crystal	symmetry	case	experiment	theory	result
cubic LaAlO3	Pm-3m	-	a = 3.792 Å (cubic, cubic cell); LaAlO3 (pseudocubic perovskite, R-3c): density = 6.51 g/cm³ (single crystal, 298 K)	GGA-PBEsol	a-axis length 3.767 Å; mass density 6.643 g/cm^3; mean nearest-neighbour distance 2.040 Å; d_min(Al–first shell) 1.884 Å; longest Al–X distance (X = first-shell neighbor) 1.884 Å
Be10ZnCdO12	No. 1	biaxial ε∥ = +3%, (010) plane	-	GGA-PBE	a-axis length 5.551 Å; unit-cell parameter b 5.322 Å; c 7.919 Å; mass density 3.778 g/cm^3; mean nearest-neighbour distance 1.680 Å; d_min(Be–first shell) 1.588 Å
tungsten diarsenide (WAs2)	No. 12	biaxial ε∥ = -0.8%, (010) plane	WAs2 (C2/m): a = 9.079, b = 3.318, c = 7.692 Å (on the paper's own axes)	GGA-PBE	a-axis length 9.093 Å; unit-cell parameter b 3.371 Å; c 7.681 Å; mass density 10.78 g/cm^3; mean nearest-neighbour distance 2.555 Å; d_min(As–first shell) 2.450 Å
K4Pd3CoF12	No. 2	-	-	PBE+U	a-axis length 7.368 Å; unit-cell parameter b 7.371 Å; c 7.374 Å